Computed values

Compound; Symmetry; Case; Theory; Remark; Result; measured
trigonal SnSi2CGe2; P3m1, No. 156; at 5 GPa; rSCAN; -; theoretical bandgap energy 0.00 eV; -
tetragonal ZrO2; P4_2/nmc, No. 137; -2.4% biaxial strain in the (110) plane; revPBE; -; effective mass of electrons 0.77 m_0; -
monoclinic BaPdZnAs2; C2/m, No. 12; +0.8% biaxial strain in the (001) plane; PW91; -; electronic DOS in a window of about ±0.2 eV centered on the Fermi energy 0.468 states/eV per atom; -
monoclinic HfMoZrTiO8; P2, No. 3; -; CHGNet 0.3.0 (machine-learned potential); -; volume 13.6 Å^3/atom; -
wurtzite GaN; P63mc; +2% biaxial strain in the (0001) plane; HSE06@PBE; -; theoretical bandgap energy 2.64 eV; unstrained GaN (2H, P63mc): band gap = 3.44 eV (direct)
hexagonal La2O3; -; +2% uniaxial strain along [1-100], other dimensions held; r2SCAN+D3(BJ)-ATM; -; theoretical bandgap energy 4.13 eV; unstrained La2O3 (P-3m1): band gap = 6.0 eV (approximate)
orthorhombic Cd3In; Immm, No. 71; +1.6% uniaxial strain along [100]; DFT (PBEsol); -; "electronic DOS in a window of about ±0.2 eV centered on the Fermi energy 0.334 states/eV per atom; uniaxial stress σ (positive in tension) 1.389 GPa"; -
trigonal Re2Se3Te; P3m1, No. 156; -; PET-OMat-S (machine-learned potential); doubtful: it includes the strain energy of another functional's geometry; formation energy per atom 0.00 eV atom⁻¹; -
tetragonal CsAgF3; I4/mcm, No. 140; -; CHGNet 0.3.0 (machine-learned potential); -; volume 19.8 Å^3/atom; volume = 17.94 Å³/atom (diffraction)
orthorhombic KScTi2O6; Pmm2, No. 25; -; DFT (PBE); -; volume 12.9 Å^3/atom; -
trigonal GaIn3N4; P3m1, No. 156; +5.4% shear strain between [11-20] and [0001]; DFT (PBEsol); -; "ΔE vs. the undeformed cell 6.733 meV atom⁻¹; shear stress component 2.764 GPa"; -
cubic Mg3ZnO4; Pm-3m, No. 221; +1.2% shear strain between [001] and [110]; DFT (PBE); -; "softest optical mode frequency at q = 0 (negative if unstable) 177.4 cm^-1; direction-averaged optical dielectric constant 3.725"; -
orthorhombic Ti8CN3; C222, No. 21; at 8 GPa; DFT (PBEsol); -; "a-axis length 5.778 angstrom; lattice parameter b 8.635 angstrom; c-axis lattice parameter 5.780 angstrom; mass density 5.032 g/cm3; mean nearest-neighbour distance 2.025 angstrom; min. C–1NN distance 2.040 angstrom"; -
CdI2-type HfS2; -; +1.6% biaxial strain in the (0001) plane, other dimensions held; PBE+D3(BJ); -; "softest optical mode frequency at q = 0 (negative if unstable) 147.4 cm^-1; direction-averaged optical dielectric constant 8.528; zero-frequency electronic refractive index (directional average) 2.920"; "unstrained HfS2 (CdI2 type, P-3m1): electronic permittivity = 6.2 (in the basal plane, 298 K, infrared reflectance); unstrained HfS2 (P-3m1): refractive index = 2.49"
monoclinic Cd3HgSTe3; Pm, No. 6; -; DFT (PBEsol); -; softest optical mode frequency at q = 0 (negative if unstable) 23.64 cm^-1; -
rhombohedral Cd5ZnSe6; R3, No. 146; -; Stillinger-Weber (force field); -; volume 26.8 Å^3/atom; -
cubic In2Ge2O7; -; +2.4% uniaxial strain along [111]; DFT (PBE); -; theoretical bandgap energy 1.08 eV; unstrained In2Ge2O7 (C2/m): band gap = 4.43 eV
trigonal Sn3ZnS4; P3m1, No. 156; -; TPSS; -; effective mass of electrons 0.87 m_0; -
hexagonal Sc2InGaSe6; P-6m2, No. 187; -; DFT (PBEsol); -; formation energy per atom -0.90 eV atom⁻¹; -
NaCuSe; P4/nmm; +2.4% uniaxial strain along [110], other dimensions held; DFT (PBEsol); -; "mean nearest-neighbour distance 2.665 angstrom; min. Se–1NN distance 2.519 angstrom; longest Se–X distance (X = first-shell neighbor) 2.519 angstrom"; -
tetragonal Ga2S2Te; I4_1md, No. 109; -; DFT-LDA; -; theoretical minimum vertical band gap 2.054 eV; -
AsSbNP; P3m1; -; PBE+D3(BJ); -; "mass density 4.957 g/cm3; mean nearest-neighbour distance 2.293 angstrom; a-axis length 3.567 angstrom; c-axis lattice parameter 7.349 angstrom; mean As-site bond distance (CN = 3) 2.063 angstrom"; -
tetragonal BaSrTi2O6; P4mm, No. 99; -; DFT (PBE); -; formation energy per atom -3.09 eV atom⁻¹; -
rhombohedral Cs4InNbBr12; R-3m, No. 166; +1.6% uniaxial strain along [11-20]; HSE06@PBE; -; theoretical minimum vertical band gap 2.059 eV; -
Sr2ZrSnO6; P4mm; -; MACE-MPA-0 (machine-learned potential); -; volume 14.3 Å^3/atom; -
rhombohedral Ge3SiO8; R-3, No. 148; -; GW (G0W0@PBEsol); -; theoretical minimum vertical band gap 3.383 eV; -
CdF2; -; two-dimensional crystal; HSE06@PBE; -; theoretical bandgap energy 5.88 eV; -
orthorhombic FeB2; Pnma, No. 62; -; PET-OMat-S+D3(BJ) (machine-learned potential); without LO-TO splitting; highest Γ-point phonon frequency 964 cm^-1; -
WC-type MoP; -; -2.4% biaxial strain in the (0001) plane; DFT (PBE); -; lattice strain Δd/d0 of the (0001) planes 1.578 %; -
orthorhombic SrZrO3; Amm2, No. 38; -; DFT (PBE); -; "mass density 5.191 g/cm3; mean nearest-neighbour distance 2.172 angstrom; a-axis length 4.158 angstrom; lattice parameter b 5.881 angstrom; c-axis lattice parameter 5.936 angstrom; mean Sr-site bond distance (CN = 5) 2.761 angstrom"; SrZrO3 (Pnma): density = 5.45 g/cm³
triclinic Pb2B2O5; P-1, No. 2; -; DFT (PBE); -; "mass density 6.358 g/cm3; mean nearest-neighbour distance 1.607 angstrom; a-axis length 3.919 angstrom; lattice parameter b 6.689 angstrom; c-axis lattice parameter 10.60 angstrom; mean Pb-site bond distance (CN = 6) 2.607 angstrom"; -
trigonal In3GaAl2N6; P3m1, No. 156; +0.5% biaxial strain in the (10-10) plane; HSE06@PBE; -; theoretical bandgap energy 1.17 eV; -